Compound & Symmetry & System & Theory & Result & expt. \\
\hline
rock salt TaC & - & under 10 GPa & r²SCAN & DOS within ~0.2 eV of E$_F$ 0.293 states/eV per atom; Fermi velocity averaged over the Fermi surface 10.22 10⁵ m/s; free-carrier plasma energy averaged over all directions 8.602 eV; direction-averaged resistivity scaling figure of merit (ρ$_{0λ}$) 6.877 10⁻¹⁶ Ω m² & TaC (Fm-3m) at ambient pressure: plasma energy 7.9 eV (fit to optical phase data) \\
Rb & Im-3m & +1.6% biaxial strain in the (001) plane & PBE+SOC & DOS within ~0.2 eV of E$_F$ 0.754 states/eV per atom; Fermi velocity averaged over the Fermi surface 8.173 10⁵ m/s; free-carrier plasma energy averaged over all directions 4.330 eV; ω$_p$ (basal plane) 4.322 eV; intraband plasma frequency ω$_p$ (E ∥ c) 4.344 eV; direction-averaged resistivity scaling figure of merit (ρ$_{0λ}$) 22.47 10⁻¹⁶ Ω m² & unstrained Rb (Im-3m): plasma energy 3.65 eV (from optical plasma edge, core polarisation neglected) \\
Hf$_2$Pd & I4/mmm & - & r²SCAN & DOS within ~0.2 eV of E$_F$ 0.600 states/eV per atom; Fermi velocity averaged over the Fermi surface 4.895 10⁵ m/s; free-carrier plasma energy averaged over all directions 4.767 eV; ω$_p$ (basal plane) 4.833 eV; intraband plasma frequency ω$_p$ (E ∥ c) 4.632 eV; direction-averaged resistivity scaling figure of merit (ρ$_{0λ}$) 12.11 10⁻¹⁶ Ω m² & - \\
ZrHf$_2$C$_3$ & Immm & - & GGA-PBE & DOS within ~0.2 eV of E$_F$ 0.143 states/eV per atom & - \\
Ta$_2$Co & I4/mcm & - & r²SCAN & DOS within ~0.2 eV of E$_F$ 0.836 states/eV per atom; free-carrier plasma energy averaged over all directions 3.707 eV; ω$_p$ (basal plane) 3.772 eV; intraband plasma frequency ω$_p$ (E ∥ c) 3.574 eV; direction-averaged resistivity scaling figure of merit (ρ$_{0λ}$) 12.29 10⁻¹⁶ Ω m²; resistivity–mean free path product in the basal plane 12.11 10⁻¹⁶ Ω m² & - \\
Al & Fm$\bar{3}$m & +0.75% (001) biaxial strain & r²SCAN & DOS within ~0.2 eV of E$_F$ 0.353 states/eV per atom; Fermi velocity averaged over the Fermi surface 15.40 10⁵ m/s; free-carrier plasma energy averaged over all directions 12.39 eV; ω$_p$ (basal plane) 12.47 eV; intraband plasma frequency ω$_p$ (E ∥ c) 12.23 eV; direction-averaged resistivity scaling figure of merit (ρ$_{0λ}$) 5.304 10⁻¹⁶ Ω m² & unstrained Al (Fm-3m): plasma energy 15 eV, plasma energy 12.5 eV (298 K, intraband Drude strength, optical), plasma energy 15.1 eV (Drude plasma energy), product of resistivity and mean free path 7.6 10⁻¹⁶ Ω m² (single crystal, by Fuchs' model, residual resistivity against thickness) \\
Pt2Al3 & P-3m1 & +3% biaxial strain in the (0001) plane & vdW-DF-C09 & DOS within ~0.2 eV of E$_F$ 0.190 states/eV per atom; energy difference ΔE with respect to the unstrained lattice 26.29 meV per atom; average in-plane normal stress (+ tensile, − compressive) 8.315 GPa & - \\
TaW2 & I4/mmm & - & GGA-PBEsol & DOS within ~0.2 eV of E$_F$ 0.375 states/eV per atom; Fermi velocity averaged over the Fermi surface 8.116 10⁵ m/s; modulus of rigidity (Hill average) 128.7 GPa; Young's modulus E in the Hill approximation 335.7 GPa; c$_{11}$ 480.0 GPa; c$_{12}$ 189.3 GPa & - \\